Simulation summary

crystal & symmetry & system & method & remark & result & experiment \\
\hline
Mn2AuGa & P4/mmm & - & PBEsol & - & ΔEf -0.01 eV per atom & - \\
LiSr3NbO6 & R-3c & - & PBE & - & unit-cell parameter a 9.873 Å; c 11.25 Å; ρ 4.811 g cm⁻³; average nearest-neighbor distance ⟨dNN⟩ 2.167 Å & - \\
GaBP2 & R3m, No. 160 & - & HSEsol & - & calculated direct band gap 2.057 eV & - \\
WMoS2Se2 & P-6m2, No. 187 & -1.5% biaxial strain in the (0001) plane & PBE+D3(BJ) & without LO-TO splitting & highest optical phonon frequency at Γ 432 1/cm & - \\
ZrI4 & P-43m & -2% biaxial strain in the (001) plane & rev-vdW-DF2 & doubtful & electron band mass 1.84 m_0 & - \\
BiF3 & P63/mmc & - & LDA & - & ΔEf -2.48 eV per atom & BiF3 (phase not stated): formation enthalpy -900 kJ/mol, or -2.33 eV/atom (298 K) \\
LaFeSb3 & Pbcm, No. 57 & - & PBE & - & ΔEf -0.52 eV per atom & - \\
wurtzite InN & P63mc, No. 186 & +2.4% biaxial strain in the (0001) plane & GFN1-xTB (tight binding) & without LO-TO splitting & highest optical phonon frequency at Γ 417 1/cm & InN (F-43m): highest zone-centre phonon 457 cm⁻¹ (film, Raman scattering) \\
w-BN & P63mc & +3% uniaxial strain along [11-20] & PBEsol & - & static εr 7.0 & unstrained BN (hexagonal, P63/mmc): static permittivity 4 (ceramic, 298 K, at 1 MHz) \\
PbAl2S4 & Cccm, No. 66 & - & r2SCAN & doubtful & hole effective mass (harmonic mean over directions) 0.695 m_0 & - \\
BiPFe2O6 & R3m, No. 160 & spins alternating (10-11) planes & LDA & doubtful: it includes the strain energy of another functional's geometry & total energy with respect to the ferromagnetically initialised solution -17.06 meV per Fe atom & - \\
Ni3Cu3Sn2 & Pm, No. 6 & - & PET-OMat-S (machine-learned potential) & - & ΔEf -0.09 eV per atom & - \\
RbYOTe & Pmm2, No. 25 & -0.75% biaxial strain in the (001) plane & HSE06 & - & calculated direct band gap 0.855 eV & - \\
6H-SiC & - & started as P63mc (form 2) & r2SCAN & - & ⟨ε∞⟩ 6.604; direction-averaged n(0) 2.570; birefringence (ne − no) 0.039 & electronic permittivity 6.7 (6H, 300 K), refractive index 2.6 (6H, visible range), size of the birefringence 0.043 (6-layer polytype, at 589 nm, Thibault's sodium-light value) \\
Sn3Ge2SiN8 & C2/m, No. 12 & +2% uniaxial strain along [001], other dimensions held & PBEsol & - & average nearest-neighbor distance ⟨dNN⟩ 1.998 Å; shortest N–neighbor distance in the first coordination shell 1.951 Å; d_max from N to its first coordination shell 2.158 Å & - \\
Ti5CN4 & C2/m & -3% biaxial strain in the (001) plane & PBEsol & - & unit-cell parameter a 9.612 Å; b 2.896 Å; c 7.390 Å; ρ 5.666 g cm⁻³; average nearest-neighbor distance ⟨dNN⟩ 2.059 Å; shortest Ti–neighbor distance in the first coordination shell 2.057 Å & - \\
SnSi3O8 & C2, No. 5 & -2.4% biaxial strain in the (001) plane & rigid-ion Morse (force field) & - & average volume per atom 14.1 Å³ per atom & - \\
LiSbTi2S6 & R3, No. 146 & - & GW (G0W0 from PBE) & doubtful: the k-points may have missed a band edge, or a crossing of bands & calculated bandgap 1.24 eV & - \\
AlZnInO4 & R3m & on the lattice of ScZnInO4 & PBE & - & calculated direct band gap 1.411 eV & - \\
CdZnSe2 & P3m1, No. 156 & - & PW91 & - & average volume per atom 26.9 Å³ per atom & - \\
Sr2ZrRuO6 & P4/mbm, No. 127 & +1% uniaxial strain along [110] & optB88-vdW & - & D(E) averaged from about 0.4 eV below to about 0.4 eV above EF 0.434 states/eV per atom; strain energy 0.778 meV/atom; uniaxial stress (tension positive) 1.921 GPa & - \\
Ge7Si3 & R3m, No. 160 & at 2 GPa & PBE & - & hole effective mass (harmonic mean over directions) 0.091 m_0 & - \\
Ga7AlN2P6 & R3m, No. 160 & - & r2SCAN & - & calculated bandgap 0.00 eV & - \\
W2SSe3 & P3m1, No. 156 & -2.4% biaxial strain in the (0001) plane & LDA & - & calculated direct band gap 1.590 eV & - \\
MoSi2C3 & P3m1, No. 156 & - & PET-OMat-S (machine-learned potential) & - & B0 210 GPa & - \\
GeSi3 & Cm, No. 8 & - & PBE0 & - & calculated direct band gap 1.655 eV & - \\
SnAl2HfO6 & P4/mmm, No. 123 & - & MACE-MPA-0+D3(BJ) (machine-learned potential) & - & ΔEf -2.70 eV per atom & - \\
NbP & I41md & -1% biaxial strain in the (001) plane & PET-MAD-S 1.6 (machine-learned potential) & - & average volume per atom 15.8 Å³ per atom & - \\
Ba2ZrSnO6 & P4/mmm & P4/mmm order with 67% unlike pairs & BLYP & - & average volume per atom 15.6 Å³ per atom & - \\
Pb2HfTiO6 & I4mm & -1% biaxial strain in the (100) plane & PBEsol & - & calculated direct band gap 2.438 eV & - \\
TiO2 & Pnma, No. 62 & +1.5% biaxial strain in the (001) plane & GFN1-xTB (tight binding) & doubtful: it relaxed to a cell whose proportions differ from the given one's by over 8% & average volume per atom 14.9 Å³ per atom & unstrained TiO2 (P42/mnm): volume 10.41 Å³/atom (diffraction) \\
NbCoCu & Imma & -2.4% uniaxial strain along [001] & r2SCAN & - & d_max from Nb to its first coordination shell 2.978 Å; average lateral strain 0.962 % & - \\